Computed values

[PBE] Ti3GeO8 in Pm: average volume per atom = 16.2 Å³/atom
[PBEsol] Hf4Ti3N7 in R-3m, +4.5% uniaxial strain along [0001]: average volume per atom = 10.7 Å³/atom
[PBEsol] MnS in P6_3/mmc, at 10 GPa (remark: doubtful): N(E) within ~0.2 eV of E_F = 0.408 states/eV per atom
[PBEsol] Ta6O13 in C2/m: average volume per atom = 13.2 Å³/atom
[PBEsol] LaTi2SbO6 in Cm: average volume per atom = 12.3 Å³/atom
[r²SCAN] FeGe2SeTe2 in P3m1 (remark: not the ground state): average volume per atom = 23.7 Å³/atom
[PBE] CdZnTe2 in P-4m2, -2% biaxial strain in the (001) plane: average volume per atom = 32.2 Å³/atom
[PBEsol] TaZrC2 in R-3m: average volume per atom = 11.8 Å³/atom
[PBE] Ni2InSb in Pmn21, -0.75% uniaxial strain along [010]: longest Ni bond length in the first coordination shell = 2.925 Å
[LDA] GaAlO3 in R-3: calculated VBM–CBM gap = 3.70 eV [experiment: GaAlO3 (alloy, R-3c): band gap = 6.45 eV (film, XPS energy-loss onset)]
[LDA] TmHg in Pm-3m: magnetic moment per atom = 0.61 Bohr magnetons per atom
[PBEsol] YAlO3 in Imma, -2.25% uniaxial strain along [100], other dimensions held: conduction-band effective mass = 0.79 m₀